According to DFT-HSE06, Li<sub>3</sub>VO<sub>4</sub> (lithium orthovanadate) in #121 has a computed direct band gap of 5.81 eV. In the lab, Li3VO4 (Pmn21) shows an optical gap of 3.87 eV (single crystal, UV-visible transmission edge).
At the DFT-r2SCAN level, the (0001) surface of Rb2ZnSiH6 in R-3m shows a surface energy per unit area of 0.06 J m⁻².
At the DFT-r2SCAN level, the C49-titanium disilicide (111) surface shows a surface energy per unit area of 1.68 J m⁻².
At the r2SCAN+rVV10 level, AgCu2AsSe4 in I-42m shows a magnetic moment of 0.00 μB per atom.
At the DFT-r2SCAN level, Nb2CS2 in Cmmm shows a formation energy from the elements of -0.71 eV per atom.
According to DFT-r2SCAN, Mg3Al2As4 in P-42m has a mass density of 3.39 g/cm³, a decomposition energy ΔE<sub>d</sub> (compound minus competing phases) of 171 meV atom⁻¹ and a crystal binding energy relative to isolated atoms of 3.19 eV per atom.
According to DFT-r2SCAN, N<sub>6</sub>Ti<sub>9</sub>Zn<sub>8</sub> in #147 (spin-restricted) has a mass density of 6.20 g/cm³, a crystal binding energy relative to isolated atoms of 4.66 eV per atom and a density of states at the Fermi level of 0.488 per eV per atom.
At the DFT-r2SCAN level, Ga<sub>3</sub>O<sub>6</sub>Rh in #8 shows a computed energy band gap of 1.79 eV.
According to DFT-r2SCAN, AuCaInTl in #51 has a mass density of 9.38 g/cm³, a decomposition energy ΔE<sub>d</sub> (compound minus competing phases) of 54 meV atom⁻¹, a crystal binding energy relative to isolated atoms of 3.02 eV per atom and a density of states at the Fermi level of 0.35 per eV per atom.
According to DFT-r2SCAN, Mg<sub>2</sub>N<sub>2</sub>Sr in #164 has a formation energy from the elements of -0.87 eV per atom.
According to DFT-r2SCAN, Ta3AsO10 in P1 has a formation energy from the elements of -2.58 eV per atom.
According to DFT-r2SCAN, BaSrScWO5N in Imm2 has a magnetic moment of 0.00 μB per atom.